Simulation summary

Pt3 Se3 Te1 [R3m] by vdW-DF3-opt2 => formation energy -0.3 eV/atom
Mo3 O7 Zn1 [R3] by r²SCANh => formation energy -2.0 eV/atom
Bi3 O11 Rh3 [Pn-3], (111) facet by PBEsol => work function 5.1 eV
Dy1 Se2 Tl1 [R-3m] by a model fitted to full electron-phonon transport (PBEsol, on bands fitted to HSE06's) => best power factor with electrons, as a mean over directions, by a model fitted to full matrix elements 9.9 μW/(cm K²)
Ag2 O2 Zn1 [P4₁2₁2], temperature: 900, bands: hse06, carriers: electrons, doping: 19 by strained cells' stresses (r²SCAN) => longitudinal modulus, as AMSET was given it 143 GPa
Li2 Ni19 O32 Si6 [C2/m] by r2SCAN => formation energy -1.8 eV/atom
Fe2 O5 Sr2 [Pbam] by r2SCAN => shear modulus 59 GPa, Young's modulus 154 GPa
As2 Sn1 [Pbam], temperature: 300 by Boltzmann equation in r²SCAN+rVV10 => mean lattice thermal conductivity at 300 K by the Boltzmann equation in r2SCAN 6.81 W/(m K), lattice thermal conductivity in its worst direction at 300 K by the Boltzmann equation in r2SCAN 1.20 W/(m K), ratio of the best direction's lattice thermal conductivity to the worst's at 300 K by the Boltzmann equation in r2SCAN 13.91, mean width of the phonons, as a share of their frequency, at 300 K by the Boltzmann equation in r2SCAN 0.57 %, share of the lattice thermal conductivity that is tunnelling between modes at 300 K by the Boltzmann equation in r2SCAN 0.96 %
Hg5S4O14 [C2] by the Bethe-Salpeter equation (on r²SCAN's bands) => binding energy of the lowest singlet exciton by the Bethe-Salpeter equation 0.818 eV, height of the first bright exciton above the lowest singlet 0.000 meV, separation of the lowest singlet from the first that isn't dark 0.000 meV, total oscillator strength of the first bright exciton 5.20 per nm³, best-polarised oscillator strength of the first bright exciton 15.6 per nm³, height of the lowest singlet exciton above the lowest triplet 1088.6 meV
rock salt ScN [Fm-3m] by HSE06 => volume 11 Å³/atom; vs experiment: volume = 11.39 Å³/atom (diffraction)
Be1 Cd2 Hg1 Te4 [Pmm2], carriers: holes by a thermal average over PBEsol's bands (fitted to HSE06's, with spin-orbit coupling) => holes' conductivity mass on HSE06's bands 0.382 mₑ
HfTi3N4 [Pm-3m] by r2SCAN => root-mean-square Fermi velocity 7.18 10⁵ m/s, plasma frequency along a 7.35 eV, plasma frequency along b 7.35 eV, plasma frequency along c 7.35 eV
monoclinic Ga₂O₃ by DD-RSH-CAM with spin-orbit coupling => calculated band gap 5.7 eV; vs experiment: band gap = 4.6 eV (β)
Ge2 S3 Sb2 Te2 [P-3m1] by HSE06+D3 => net magnetic moment 0.0 μB/atom
Sn1 Te2 Zr5 [I4/mcm], (112) facet by r²SCAN+rVV10 => surface energy 1.4 J/m2
ZnSnTeO6 [P42nm], temperature: 300 by HSE06 => lattice thermal conductivity in its best direction at 300 K by the Boltzmann equation in HSE06 14.47 W/(m K), mean lattice thermal conductivity with one isotope of each element at 300 K by the Boltzmann equation in HSE06 14.93 W/(m K), share of the heat-carrying phonons' scattering that is by four-phonon collisions at 300 K by the Boltzmann equation in HSE06 5.6 %, free path beyond which half of the heat is carried at 300 K by the Boltzmann equation in HSE06 59.6 nm, lattice thermal conductivity along a at 300 K by the Boltzmann equation in HSE06 14.47 W/(m K), lattice thermal conductivity along b at 300 K by the Boltzmann equation in HSE06 14.47 W/(m K)
Ga2 Li1 [P6₃/mmc], compare: mixture by PBEsol against the same mixture => energy in PBEsol above the mixture of its competing phases -2 meV per atom
H1 Li1 S1 [P4/nmm] by HSE06 with spin-orbit coupling where it matters, at 300 K => density-of-states mass of the holes in HSE06 1.74 mₑ
Na2 Pb1 Sn4 Zn1 [Cc] by r2SCAN => bulk modulus 36 GPa
Al2 Mg1 N4 Si1 [Pmn2₁], (120) facet by r2SCAN => surface energy 2.2 J/m2
O6 Sn2 Zr1 [P4₂/mnm] by HSE06 => calculated least direct gap 4.26 eV
Bi6O6TeBr4 [R-3m] by HSE06 => volume 24 Å³/atom
1T-TiSe2 [P-3m1] by optB86b-vdW => volume 21 Å³/atom; vs experiment: volume = 21.60 Å³/atom (diffraction)
Mg2CdIn6Ge3P12 [I222] by r2SCAN => bulk modulus 70 GPa